DFT results

LDA gives Sr3PdAl3Ge2 in P-62m a volume of 21.8 Å³ per atom.

r²SCAN predicts that Mg4Zr2AgAu3Ga4 in Pm has a volume of 18.8 Å³ per atom.

r²SCAN predicts that TiNiCuAl in F-43m, #216 has a volume of 12.9 Å³ per atom.

r²SCAN predicts that Y2CoMnO6 in P21/c has a volume of 10.9 Å³ per atom.

r2SCAN+rVV10+SOC predicts that TiSnTaS6 in Cm, #8 has a volume of 20.9 Å³ per atom.

PBEsol predicts that SrMg2Pt in R3m, #160 has a volume of 25.6 Å³ per atom.

PBEsol predicts that Ca3Y in P4/nmm, #129 has a volume of 37.7 Å³ per atom.

PBEsol gives Ba4Cu3AuAs4 in Imm2 a volume of 25.1 Å³ per atom.

PBEsol predicts that Hg5SeTe4 in Cm (remark: doubtful: it relaxed to a cell whose proportions differ from the given one's by over 8%) has a volume of 33.3 Å³ per atom.

r²SCAN gives CoAgAl2 in Fm-3m, #225 a volume of 13.6 Å³ per atom.

PET-MAD-S 1.6 (machine-learned potential) gives ZnGePAs in Cc, #9 a volume of 21.2 Å³ per atom.

r²SCAN gives Ta8Cr in I4/mmm a volume of 17.3 Å³ per atom.

SCAN+rVV10 predicts that BiInTeS2 in Pm has a volume of 27.0 Å³ per atom.

HSE06 predicts that YWN3 in C2/c, #15 has a volume of 15.2 Å³ per atom.

r²SCAN gives Nb8InHgAl2C4 in Imm2, #44 a volume of 15.2 Å³ per atom.

HSE06 predicts that barite-type TlO4Cl has a volume of 18.0 Å³ per atom. In experiments on it, the volume is 17.02 Å³/atom (diffraction).

PBEsol gives LiRuO2 in Pnnm, #58 a volume of 8.6 Å³ per atom.

r²SCAN gives rutile GeO2 in P42/mnm a volume of 9.3 Å³ per atom. In experiments on GeO2 (P42/mnm), the volume is 9.21 Å³/atom (diffraction).

PBEsol gives La3IrO7 in Cmcm, #63 a volume of 14.2 Å³ per atom.

r²SCAN gives Ge4Si3C in Cm, #8 a volume of 19.0 Å³ per atom.

LDA predicts that GaGe2Sb in I-42d, #122 has a volume of 25.1 Å³ per atom.

r2SCAN+D3(BJ)-ATM gives GaAl2P3 in P31m, #157 a volume of 20.3 Å³ per atom.

MACE-MPA-0 (machine-learned potential) gives ordered Hf1.5Ti0.5VTa2C5 in Pm, #6 a volume of 11.0 Å³ per atom.

PBEsol gives W3Pt in Pm-3n, #223 a volume of 15.5 Å³ per atom.

r²SCAN predicts that Co2Pd4Ni5 in C2/m, #12 has a volume of 12.3 Å³ per atom.

PBEsol predicts that BaSn2Te3 in C2/m, #12 has a volume of 34.7 Å³ per atom.

PBEsol gives InAl4N4Sb in I-4, #82 a volume of 14.0 Å³ per atom.

PET-OMAD-S (machine-learned potential) predicts that LaIr2PdAl4 in R-3m, #166 has a volume of 17.2 Å³ per atom.

PBEsol gives La2Sc2N2O3 in Cm, #8 a volume of 15.4 Å³ per atom.

r²SCAN gives BaNiGe in P4/nmm, #129 a volume of 28.1 Å³ per atom. Experimentally, BaNiGe (Pnma) has a volume of 25.03 Å³/atom (293 K, diffraction).

PBEsol gives A-site-ordered perovskite Cu3AgV4O12 a volume of 9.4 Å³ per atom. As measured, it has a volume of 9.64 Å³/atom (300 K, diffraction).

PBEsol gives ordered Hf0.5Zr0.5Ag in P4mm, #99 a volume of 19.1 Å³ per atom.